DFT results

Compound & Symmetry & System & Functional & Remark & Highest optical phonon frequency at Γ [cm^-1] & experimental value \\
\hline
wurtzite CdTe & P63mc & - & PET-OMAD-S (machine-learned potential) & without LO-TO splitting & 144 & CdTe (F-43m): highest zone-centre phonon 141 cm⁻¹ (Raman scattering) \\
GeRu2O6 & P-31m & on the lattice of PbRu2O6 & DFT-r2SCAN & without LO-TO splitting & 564 & - \\
Y3Ni2O6 & I4/mmm & - & DFT-r2SCAN & without LO-TO splitting & 614 & - \\
In3Al2PSb4 & R3m & - & PET-OMat-S (machine-learned potential) & without LO-TO splitting & 402 & - \\
K2YBiTe4 & P2/m & - & PET-OMat-S (machine-learned potential) & without LO-TO splitting & 158 & - \\
Mo2GaC MAX phase & - & uniaxially strained by -2% along [1-100] & DFT-r2SCAN & without LO-TO splitting & 632 & - \\
PtNi & R-3m & -0.5% biaxial strain parallel to (11-20) & MEAM (force field) & without LO-TO splitting & 237 & - \\
TiZrGe & Ima2 & - & MACE-MPA-0 (machine-learned potential) & without LO-TO splitting & 212 & - \\